Calculated properties

SrBiO$_2$I (space group Cmcm)
functional: r2SCAN
volume: 23 Å³ per atom
measured: volume = 22.80 Å³/atom (diffraction)

thortveitite (scandium disilicate)
functional: PBEsol
volume: 12 Å³ per atom
measured: volume = 11.47 Å³/atom (diffraction)

γ-InSe (space group R3m)
functional: LDA
volume: 28 Å³ per atom

half-Heusler NbRuSb (space group F-43m)
functional: r2SCAN
volume: 19 Å³ per atom

In$_2$GaAsP$_2$ (space group Cc)
functional: PBEsol
volume: 24 Å³ per atom

Sb4SSeTe4 (space group Pm)
functional: PBE+D3(BJ)
volume: 29 Å³ per atom

Ge$_2$BiSbSe$_5$ (space group Cm)
functional: PBEsol
volume: 26 Å³ per atom

Hf2TiZrO8 (space group P-42m)
functional: PBEsol
volume: 11 Å³ per atom

alpha-lithium gallate (space group R$\bar{3}$m)
functional: revPBE
volume: 9 Å³ per atom
measured: LiGaO2 (Pna21): volume = 10.75 Å³/atom (diffraction)

Hf3Zr3N6S2O (space group Cm)
functional: PBEsol
volume: 13 Å³ per atom

Mg$_3$Sc (space group Pm$\bar{3}$m)
functional: PBEsol
volume: 22 Å³ per atom

AlBNAs (space group Cm)
functional: PET-MAD-S 1.6 (machine-learned potential)
volume: 16 Å³ per atom

Hg$_2$AsI (space group R3m)
functional: PBEsol
volume: 33 Å³ per atom

Ba5P4 (space group Pnma)
functional: PBEsol
volume: 32 Å³ per atom
measured: volume = 32.10 Å³/atom (diffraction)

CoNiGeSi$_3$ (space group R3m)
functional: r2SCAN
volume: 13 Å³ per atom

graphite (carbon) (space group P6$_3$/mmc)
functional: vdW-DF2
volume: 9 Å³ per atom
measured: volume = 8.82 Å³/atom (diffraction)

Li2H4O2BrCl (space group P21/m)
functional: PBEsol
volume: 11 Å³ per atom

ZrTiSe$_2$Te$_2$ (space group Pm)
functional: LDA
volume: 24 Å³ per atom

ReSTe (space group F-43m)
functional: PET-MAD-S 1.6 (machine-learned potential)
volume: 21 Å³ per atom
measured: volume = 21.19 Å³/atom (diffraction)

aluminum tantalate (space group C2/m)
functional: PET-OMat-S (machine-learned potential)
volume: 12 Å³ per atom
measured: volume = 11.73 Å³/atom (diffraction)

scandium monogermanide (space group Cmcm)
functional: PET-OMat-S (machine-learned potential)
volume: 19 Å³ per atom

YAlSi (space group Cmcm)
functional: PBEsol
volume: 19 Å³ per atom
measured: volume = 19.57 Å³/atom (diffraction)

CoAgCuIn (space group P3m1)
functional: PBEsol
volume: 16 Å³ per atom

CdHg$_3$Te$_4$ (space group P$\bar{4}$3m)
functional: Stillinger-Weber (force field)
volume: 34 Å³ per atom